First-principles data

Within HSE06+D3(BJ), SbAsP2 (space group Cm) (remark: doubtful: it relaxed to a cell whose proportions differ from the given one's by over 8%) is found to have an average volume per atom of 22 Å³/atom.
Within HSE06, IrAgCuAl (space group F-43m) is found to have a density of states within about 0.2 eV of the Fermi energy of 0.284 states/eV per atom and a ⟨vF⟩ of 9.252 10⁵ m/s.
Within HISS, Nb5Fe (space group Cmmm) is found to have a computed bandgap of 0.0 eV.
La2BiSb2 (space group Immm) was studied in MACE-MPA-0 (machine-learned potential), where its average volume per atom equals 32 Å³/atom.
PdTe2 (space group P-3m1) (-2% uniaxial strain along [11-20]) was studied in HSE06, where its average volume per atom equals 24 Å³/atom. As measured, unstrained PdTe2 (P-3m1) has a volume of 23.90 Å³/atom (113 K, diffraction).
K2HfRuO6 (space group Fm-3m) (on the lattice of K2NbRuO6) was studied in PBEsol, where its density of states within about 0.2 eV of the Fermi energy equals 0.465 states/eV per atom.
Zr2S (space group P-3m1) was studied in r2SCAN+SOC, where its computed bandgap equals 0.0 eV.
Within SevenNet-0+D3(BJ) (machine-learned potential), BaSiS3 (space group C2/m) is found to have an average volume per atom of 25 Å³/atom.
Within r²SCAN, KNa2CdH5 (space group Immm) is found to have a lowest zone-center optical phonon frequency (negative if imaginary) of 67.16 cm^-1, a one-third of the trace of the high-frequency dielectric tensor of 3.698 and a polarization-averaged long-wavelength refractive index of 1.923.
Within PET-MAD-S 1.6+D3(BJ) (machine-learned potential), Mg3CdZn2O6 (space group P3m1) (remark: without LO-TO splitting) is found to have a highest phonon wavenumber at q = 0 (without LO–TO splitting) of 652 cm^-1.
Rb3GaH6 (space group Fm-3m) was studied in r²SCAN (remark: doubtful), where its directionally averaged hole effective mass (harmonic mean) equals 1.738 m₀.
ZrVO4 (space group Pc) was studied in HISS, where its computed bandgap equals 3.8 eV.
Within PBEsol, Sc3C (space group R-3m) (remark: without LO-TO splitting) is found to have a highest phonon wavenumber at q = 0 (without LO–TO splitting) of 484 cm^-1.
Within HSE06, Cu3As (space group Pm-3m) is found to have an average volume per atom of 24 Å³/atom. Experimentally, Cu3As (P-3c1) has a volume of 13.48 Å³/atom (diffraction).
Within r2SCAN+D4, CsCaP (space group P4/nmm) (-0.5% biaxial strain in the (001) plane) is found to have a lowest zone-center optical phonon frequency (negative if imaginary) of 51.34 cm^-1, a one-third of the trace of the high-frequency dielectric tensor of 5.255, a polarization-averaged long-wavelength refractive index of 2.292 and an optical birefringence (extraordinary minus ordinary) of -0.037.
Within MACE-MPA-0+D3(BJ) (machine-learned potential), Sr2InO3Cl (space group P4/nmm) is found to have a lowest zone-center optical phonon frequency (negative if imaginary) of -73.88 cm^-1.